Calculated properties

Compound; Space group; System; measured; Theory; Remark; Result
MgP2SnS6; -; nanosheet, +1.6% biaxial strain in its plane; -; DFT (PBEsol); -; IP 5.78 eV
orthorhombic GaSb2BN4; Pmm2, No. 25; -; -; DFT-LDA; -; density of electronic states g(E) within roughly 0.2 eV on either side of the Fermi level 0.371 states/eV per atom
trigonal Al6N5P; P3m1, No. 156; -; -; PBE+D4; -; density of electronic states g(E) within roughly 0.4 eV on either side of the Fermi level 0.075 states/eV per atom
Ni2SiO4 spinel; -; +2.4% biaxial strain in the (111) plane, other dimensions held; -; DFT (PBEsol); -; calculated bandgap 0.70 eV
PbSnCdTe3; I4mm; -; -; RPBE; doubtful: it includes the strain energy of another functional's geometry; formation enthalpy -0.28 eV/atom
W3MoS8; P-6m2; -; Mo0.25W0.75S2 (alloy, P63/mmc): band gap = 2.27 eV (1 layer, 300 K, scanning tunnelling spectroscopy); DFT-LDA; -; calculated smallest valence-to-conduction band gap at the same k-point 1.505 eV
monoclinic Zr2Mo5CrN8; P2/m, No. 10; +3.6% biaxial strain in the (001) plane, other dimensions held; -; DFT (PBEsol); -; "density of electronic states g(E) within roughly 0.4 eV on either side of the Fermi level 0.486 states/eV per atom; degree of spin polarisation around EF 1.13 %; average in-plane normal stress (+ tensile, − compressive) 20.43 GPa"
gamma-Li3AsO4; Pnma, No. 62; -1.5% biaxial strain in the (001) plane; -; DFT (PBE); doubtful: the differences between the cells may be largely numerical noise or rounding; conduction-band effective mass 0.63 mₑ
rhombohedral SnTe; R-3m, No. 166; on the lattice of GeTe; -; DFT (PBE); doubtful; density of electronic states g(E) within roughly 0.2 eV on either side of the Fermi level 0.098 states/eV per atom
alpha-quartz GeO2; -; -; -; DFT (PBE); -; relative total energy (C2/c phase taken as zero) -53.65 meV per atom
FePtNi; P3m1; -; -; PET-OMat-S (machine-learned potential); -; "polycrystalline shear modulus in the Voigt-Reuss-Hill approximation 83.63 GPa; aggregate Young's modulus Y (VRH) 219.4 GPa; elastic stiffness coefficient c11 332.3 GPa; elastic stiffness coefficient c12 143.2 GPa; elastic stiffness coefficient c13 112.5 GPa; elastic stiffness coefficient c33 346.6 GPa"
wurtzite BeO; P63mc; -; "band gap = 10.59 eV (ground-state structure, not zinc-blende; at Γ)"; HSE06@PBE; -; calculated bandgap 9.51 eV
trigonal ScB2N3; P3m1, No. 156; -; -; r2SCAN meta-GGA; doubtful: it includes the strain energy of another functional's geometry; formation enthalpy -0.78 eV/atom
tetragonal K5Cl4I; P4/mmm, No. 123; -; -; PET-MAD-S 1.6 (machine-learned potential); -; "polycrystalline shear modulus in the Voigt-Reuss-Hill approximation 8.12 GPa; aggregate Young's modulus Y (VRH) 20.67 GPa; elastic stiffness coefficient c11 24.62 GPa; elastic stiffness coefficient c12 11.81 GPa; elastic stiffness coefficient c13 5.04 GPa; elastic stiffness coefficient c33 44.97 GPa"
rhombohedral Y2ScInN4; R3m, No. 160; -; -; r2SCAN meta-GGA; -; conduction-band effective mass 0.40 mₑ
tetragonal PtPb4; P4/nbm, No. 125; -; a = 6.664, c = 5.978 Å (diffraction); DFT (PBEsol); -; "lattice parameter along the a axis 6.715 Å; lattice parameter c 5.885 Å; mass density 12.81 g/cm3; average nearest-neighbor distance ⟨dNN⟩ 2.897 Å; minimum first-shell distance around Pb 2.897 Å; longest Pb–neighbour distance in the first coordination sphere 3.749 Å"
tetragonal BaMnSb2; I4/mmm, No. 139; at 0.5 GPa; BaMnSb2 (I4/mmm): ordered moment = 3.95 μB (for Mn, at 4 K, by neutron diffraction, on a single crystal); DFT (PBE); -; maximum spin magnetic moment on a single atom 3.762 μ_B
tetragonal InAlPSb; P-4m2, No. 115; -2% uniaxial strain along [100]; -; DFT (PBE); doubtful: the gap is so narrow that the bands may be crossed or inverted; calculated smallest valence-to-conduction band gap at the same k-point 0.091 eV
trigonal In2Ga3AlN6; P3m1, No. 156; -; -; SevenNet-l3i5 (machine-learned potential); -; formation enthalpy -0.40 eV/atom
monoclinic In4Sb3I3; P2/m, No. 10; -; -; DFT (PBEsol); -; atomic volume 33.1 Å^3/atom
orthorhombic BaFe2P2I2; Immm, No. 71; +1% uniaxial strain along [100]; -; DFT-LDA; -; maximum spin magnetic moment on a single atom 1.155 μ_B
wurtzite AlN; P6_3mc, No. 186; +2.25% shear strain between [1-100] and [0001]; -; DFT (PBE); -; "energy difference ΔE with respect to the unstrained lattice 1.887 meV per atom; τ 2.521 GPa"
orthorhombic Ti2SiGe; Pmmm, No. 47; +3% biaxial strain in the (001) plane, other dimensions held; -; DFT-LDA; -; "density of electronic states g(E) within roughly 0.2 eV on either side of the Fermi level 0.585 states/eV per atom; average in-plane normal stress (+ tensile, − compressive) 9.310 GPa"
zinc blende SnGe; -; -; -; PET-MAD-S 1.6 (machine-learned potential); -; atomic volume 29.1 Å^3/atom
TaVN2; P-6; -; -; SevenNet-0 (machine-learned potential); -; atomic volume 10.6 Å^3/atom
WReS3Se; P3m1; -; -; PBE+D3(BJ); -; formation enthalpy -0.55 eV/atom
W2Se3Te; -; sheet; -; DFT (PBE); doubtful; IP 5.17 eV
tetragonal Fe3MnPtNi; P4mm, No. 99; -; -; LDA (VWN); doubtful; magnetization M 0.99 μB per atom
Ti2InC MAX phase; -; +2.25% uniaxial strain along [11-20], other dimensions held; -; DFT (PBEsol); -; "density of electronic states g(E) within roughly 0.2 eV on either side of the Fermi level 0.315 states/eV per atom; energy difference ΔE with respect to the unstrained lattice 6.541 meV per atom; uniaxial stress (+ tensile, − compressive) 6.362 GPa"
GeSi2O6; C2; -; -; DFT (PBEsol); -; formation enthalpy -2.45 eV/atom
cubic KBr; Fm-3m, No. 225; on the lattice of KCl; unstrained KBr (Fm-3m): electron mass = 0.7 m_e (polaron mass, cyclotron resonance); PBE+SOC; -; conduction-band effective mass 0.36 mₑ
orthorhombic PtAg3; Pnnm, No. 58; -; -; DFT (PBE); -; "mass density 12.61 g/cm3; average nearest-neighbor distance ⟨dNN⟩ 2.857 Å; lattice parameter along the a axis 5.023 Å; length of lattice vector b 9.523 Å; lattice parameter c 2.857 Å; mean distance between the platinum site and the 12 closest atoms 2.887 Å"